[HSE06@PBE] CdCl₂ [R3̄m, rhombohedral], free-standing 2D crystal, 4-layer slab: computed lowest direct band-gap energy E_dir = 4.935 eV [experiment: bulk CdCl2 (R-3m): band gap = 6.4 eV (single crystal, near-normal-incidence reflectance)]
[GGA-PBEsol] delafossite AgAlO₂ [R3̄m, rhombohedral], neutral vacant silver site, supercell size: 28 atoms, reference: pure elements (remark: doubtful: it includes the strain energy of another functional's geometry): defect formation enthalpy ΔHf = 1.49 eV
[GGA-PBE] ScVC₂ (112̄0) [R3̄m, rhombohedral], film thickness 6.1 Å: average nearest-neighbor distance = 1.985 Å, distance between the top and bottom atomic planes of the slab = 4.771 Å, shortest interatomic contact = 1.888 Å
[DFT-LDA] B4 MgS (101̄0), film thickness 3.5 Å: surface energy γ = 0.55 J m-2
[DFT-LDA] In₂GaAs₃ (100) [Imm2, orthorhombic], film thickness 8.5 Å: VBM depth below vacuum = 5.13 eV
[WC] Mg₃HgGe₂Se₈ [C2, monoclinic] (remark: doubtful: it includes the strain energy of another functional's geometry): enthalpy of formation = -0.63 eV/atom
[GGA-PBE] M'-YTaO4 [P2/c], neutral O interstitial, 24-atom cell: max. displacement of host atoms = 0.933 Å
[r²SCAN] Na6Cl5Br [P2/m], Pb substituting for Na (site 1 of 4), 1 in 12: cell spin magnetic moment = 1 μ_B, max. atomic spin moment ms = 0.547 μ_B
[MACE-MPA-0 (machine-learned potential)] Ca₄GeN₄ [P2₁/c, monoclinic], antimony at the germanium position, 1/4 substitution: substitution energy E_sub = 1.61 eV
[GGA-PBE] LaYNb₂O₈ [C2, monoclinic], neutral vacant oxygen site (site 2 of 4), supercell size: 24 atoms, reference: pure elements (remark: doubtful: it includes the strain energy of another functional's geometry): defect formation enthalpy ΔHf = 5.55 eV
[WC] InAlPAs (112̄0) [P3m1, trigonal], film thickness 8.2 Å: VBM depth below vacuum = 5.44 eV
[HSE06@PBE] rutile-type SiO₂, phosphorus at the oxygen position, 1/16 substitution: computed widest gap in the density of states around EF = 2.238 eV, computed E_LUMO − E_HOMO = 2.238 eV, cell spin magnetic moment = 1 μ_B, max. atomic spin moment ms = 0.347 μ_B [experiment: undoped SiO2 (P42/mnm): optical gap = 8.75 eV (single crystal, 290 K, optical absorption threshold)]